AgBr (Fm-3m): calculated and measured properties

Band gap: calculated: PBEsol 0.50 eV; PBE 0.95 eV; PBE+rVV10L 0.61 eV; LDA 0.37 eV; r2SCAN+D4 1.25 eV | expt.: 2.68 eV (indirect)
Volume: calculated: PET-OMat-S (machine-learned potential) 24.88 Å³/atom; PBE 25.32 Å³/atom; r2SCAN+D4 23.77 Å³/atom; PBE+rVV10L 24.07 Å³/atom; LDA 21.8 Å³/atom | expt.: 24.04 Å³/atom (diffraction); 24.07 Å³/atom (diffraction)
Highest zone-center phonon (calculated without LO-TO splitting): calculated: LDA 98.12 cm⁻¹; PBE 73.68 cm⁻¹; PET-OMat-S (machine-learned potential) 70.03 cm⁻¹; PBE+rVV10L 81.53 cm⁻¹ | expt.: 79 cm⁻¹ (290 K, far-infrared reflection)
Lattice constant a: calculated: LDA 5.587 Å | expt.: 5.767 Å (rock salt); 5.77 Å (fcc)
Density: calculated: LDA 7.151 g/cm³ | expt.: 6.47 g/cm³ (single crystal, 293 K); 6473 kg/m³, or 6.473 g/cm³ (cubic, 293 K); 6.476 g/cm³ (rock salt, single crystal, 300 K, X-ray); 6.3 g/cm³ (bromargyrite)